Calculated properties

1. ZrTiPt2Si4 (space group Pm, monoclinic): MS2 density of electronic states g(E) within roughly 0.2 eV on either side of the Fermi level 0.337 states/eV per atom
2. CoNiGeSi (space group P2_1, monoclinic), -2% biaxial strain in the (001) plane: PBE density of electronic states g(E) within roughly 0.2 eV on either side of the Fermi level 0.423 states/eV per atom
3. tetragonal BaNi2As2, -1.5% uniaxial strain along [001]: PBE density of electronic states g(E) within roughly 0.2 eV on either side of the Fermi level 0.752 states/eV per atom
4. HfMoN2 (space group P-3m1, trigonal): PBEsol density of electronic states g(E) within roughly 0.2 eV on either side of the Fermi level 0.288 states/eV per atom, polycrystalline shear modulus in the Voigt-Reuss-Hill approximation 206.3 GPa, Hill-averaged Young's modulus 508.0 GPa, elastic tensor component C11 505.4 GPa, elastic tensor component C12 177.1 GPa, elastic tensor component C13 193.1 GPa
5. NbTaV2Si4 (space group Pmm2, orthorhombic): PBE density of electronic states g(E) within roughly 0.2 eV on either side of the Fermi level 0.414 states/eV per atom
6. MnFeNi6 (space group P4/mmm, tetragonal), +1.6% biaxial strain in the (001) plane: PBE density of electronic states g(E) within roughly 0.2 eV on either side of the Fermi level 0.720 states/eV per atom, spin polarization P close to the Fermi level -45.18 %, maximum site-projected spin moment 3.373 Bohr magnetons, E_strained − E_unstrained 4.216 meV per atom, half-trace of the in-plane stress tensor (compression negative) 3.568 GPa
7. CoAuCuIn (space group F-43m, cubic): r2SCAN density of electronic states g(E) within roughly 0.2 eV on either side of the Fermi level 0.447 states/eV per atom, ⟨v_F⟩ 6.933 10⁵ m/s, spin polarization P close to the Fermi level -42.91 %, maximum site-projected spin moment 1.706 Bohr magnetons
8. NbRu (space group P4/mmm, tetragonal): r2SCAN density of electronic states g(E) within roughly 0.2 eV on either side of the Fermi level 1.066 states/eV per atom, ⟨v_F⟩ 4.985 10⁵ m/s
9. 1T'-TaTe2 (space group C2/m): PBE+D3(BJ) density of electronic states g(E) within roughly 0.2 eV on either side of the Fermi level 0.365 states/eV per atom
10. Ge3C (space group P63mc): PBE density of electronic states g(E) within roughly 0.2 eV on either side of the Fermi level 0.173 states/eV per atom
11. TaVS5 (space group Pm, monoclinic): r2SCAN density of electronic states g(E) within roughly 0.2 eV on either side of the Fermi level 0.405 states/eV per atom
12. PbSiGe2 (space group P3m1, trigonal), -3% biaxial strain in the (11-20) plane, other dimensions held: PBEsol density of electronic states g(E) within roughly 0.2 eV on either side of the Fermi level 0.189 states/eV per atom, E_strained − E_unstrained 20.67 meV per atom, half-trace of the in-plane stress tensor (compression negative) -4.418 GPa
13. LiFeBiNbO6 (space group Pm, monoclinic), on the lattice of LiScBiNbO6: WC density of electronic states g(E) within roughly 0.2 eV on either side of the Fermi level 0.115 states/eV per atom, spin polarization P close to the Fermi level -38.71 %, maximum site-projected spin moment 3.945 Bohr magnetons
14. Pt3In3Sn2 (space group Pm, monoclinic): PBEsol density of electronic states g(E) within roughly 0.2 eV on either side of the Fermi level 0.332 states/eV per atom
15. Rb2VCS (space group P-6m2, hexagonal): RPBE density of electronic states g(E) within roughly 0.2 eV on either side of the Fermi level 0.615 states/eV per atom, spin polarization P close to the Fermi level 57.05 %, maximum site-projected spin moment 1.567 Bohr magnetons
16. NbSiC2 (space group P6_3mc, hexagonal): revPBE density of electronic states g(E) within roughly 0.2 eV on either side of the Fermi level 0.450 states/eV per atom
17. YAl2Si2 (space group P-3m1, trigonal): PBE density of electronic states g(E) within roughly 0.2 eV on either side of the Fermi level 0.326 states/eV per atom
18. Li2MnCoP2 (space group P-4m2, tetragonal), -0.5% biaxial strain in the (001) plane: r2SCAN+rVV10 density of electronic states g(E) within roughly 0.2 eV on either side of the Fermi level 0.491 states/eV per atom, E_strained − E_unstrained 0.436 meV per atom, half-trace of the in-plane stress tensor (compression negative) -1.078 GPa
19. Cu2GePSb (space group P4mm): WC density of electronic states g(E) within roughly 0.2 eV on either side of the Fermi level 0.339 states/eV per atom
20. CaF2-type CoSi2, -3% biaxial strain in the (001) plane: rSCAN density of electronic states g(E) within roughly 0.2 eV on either side of the Fermi level 0.324 states/eV per atom, ⟨v_F⟩ 7.693 10⁵ m/s
21. Ta2Nb4C3 (space group P-3m1, trigonal): r2SCAN (remark: doubtful) density of electronic states g(E) within roughly 0.2 eV on either side of the Fermi level 0.253 states/eV per atom
22. L10 FePt (space group P4/mmm), at 1.5 GPa: LDA density of electronic states g(E) within roughly 0.2 eV on either side of the Fermi level 0.781 states/eV per atom, ⟨v_F⟩ 4.306 10⁵ m/s, spin polarization P close to the Fermi level -10.66 %, maximum site-projected spin moment 2.684 Bohr magnetons; vs observed: FePt (P4/mmm): ordered moment 2.8 μB (for Fe, by neutron diffraction, on a bulk sample)
23. Ni6PbSb (space group P4/mmm, tetragonal): vdW-DF2 density of electronic states g(E) within roughly 0.2 eV on either side of the Fermi level 0.569 states/eV per atom
24. Pt2Ge (space group P6_3/mmc, hexagonal), on the lattice of Ni2Ge: TPSS density of electronic states g(E) within roughly 0.2 eV on either side of the Fermi level 0.389 states/eV per atom
25. PdCoSi2 (space group P2_1/m, monoclinic): TPSS density of electronic states g(E) within roughly 0.2 eV on either side of the Fermi level 0.314 states/eV per atom
26. PtSiCSn (space group P3m1), +0.75% biaxial strain in the (0001) plane: optB88-vdW density of electronic states g(E) within roughly 0.2 eV on either side of the Fermi level 0.377 states/eV per atom, E_strained − E_unstrained 1.265 meV per atom, half-trace of the in-plane stress tensor (compression negative) 0.965 GPa
27. D022 NbAl3 (space group I4/mmm), +2.4% uniaxial strain along [001]: r2SCAN density of electronic states g(E) within roughly 0.2 eV on either side of the Fermi level 0.122 states/eV per atom, E_strained − E_unstrained 7.565 meV per atom, uniaxial stress σ (positive in tension) 6.420 GPa
28. Si2CGe (space group R3m), +4.5% biaxial strain in the (0001) plane: PBEsol density of electronic states g(E) within roughly 0.2 eV on either side of the Fermi level 0.068 states/eV per atom, E_strained − E_unstrained 39.49 meV per atom, half-trace of the in-plane stress tensor (compression negative) 8.381 GPa
29. MnFePdNi5 (space group P4/mmm, tetragonal), -2.25% biaxial strain in the (001) plane: PBEsol density of electronic states g(E) within roughly 0.2 eV on either side of the Fermi level 0.787 states/eV per atom, spin polarization P close to the Fermi level -33.68 %, maximum site-projected spin moment 3.178 Bohr magnetons, E_strained − E_unstrained 10.04 meV per atom, half-trace of the in-plane stress tensor (compression negative) -6.635 GPa
30. Ag3Cu3Sn2 (space group Pmm2, orthorhombic): TPSS density of electronic states g(E) within roughly 0.2 eV on either side of the Fermi level 0.253 states/eV per atom
31. CdGeN2 (space group P3m1), on the lattice of ZnGeN2: PBE density of electronic states g(E) within roughly 0.2 eV on either side of the Fermi level 0.089 states/eV per atom
32. TiNb4C2N3 (space group R3m, rhombohedral): PBEsol density of electronic states g(E) within roughly 0.2 eV on either side of the Fermi level 0.408 states/eV per atom